Ni5Sn (Cmmm) / PBEsol / incompressibility 203 GPa
Cu3Au-type VPt3, -2% uniaxial deformation along [111] / r2SCAN / cell volume per atom 14.7 Å^3/atom [observed: unstrained VPt3 (Pm-3m): volume = 14.59 Å³/atom (diffraction)]
MgCu2S2Se (I-4m2) / WC / calculated Eg 0.00 eV
RuAl7 (P4/mmm) / PET-OMat-S (machine-learned potential) / single-crystal elastic constant C44 17.47 GPa / ν_VRH 0.370 / isotropic aggregate VP 6.015 km/s / transverse sound velocity vt of the polycrystalline aggregate 2.735 km/s / Debye temperature from elastic constants 368.7 K
Ba2MnTeO6 (Fm-3m) / SevenNet-l3i5 (machine-learned potential) (remark: not the ground state) / cell volume per atom 14.5 Å^3/atom [observed: volume = 13.84 Å³/atom (100 K, diffraction)]
BaPdGeSi2 (I4mm) / rev-vdW-DF2 / ΔEf -0.48 eV atom⁻¹
IrCoNi2Si2 (P4mm) / r2SCAN+SOC / magnetization M 0.25 Bohr magnetons per atom
CrMoNi8 (P4/m) / MS2 (remark: doubtful: it includes the strain energy of another functional's geometry) / ΔEf 0.04 eV atom⁻¹
molybdenum diphosphide (MoP2) (C2/m) / BEEF-vdW / ΔEf -0.46 eV atom⁻¹
AuGePSe (R3m) / OFR2 / cell volume per atom 22.5 Å^3/atom
BaGa2Te4 (Cccm) / PBEsol / conduction-band effective mass 0.22 m_e
SnPbSi (P3m1) / HSE06 / minimum optical phonon frequency ω_min at the Γ point (imaginary modes negative) 27.15 cm-1
Mg2SiSe4 (Fd-3m) / SevenNet-0 (machine-learned potential) / ΔEf -0.81 eV atom⁻¹
BaLaZr2O6 (P4/mmm) / optPBE-vdW / cell volume per atom 14.9 Å^3/atom
Cu4P (I4/m) / HSE06 / calculated Eg 0.00 eV
tetragonal CHN (I4mm), P = 3 GPa / HSE06+D3 / calculated Eg 7.89 eV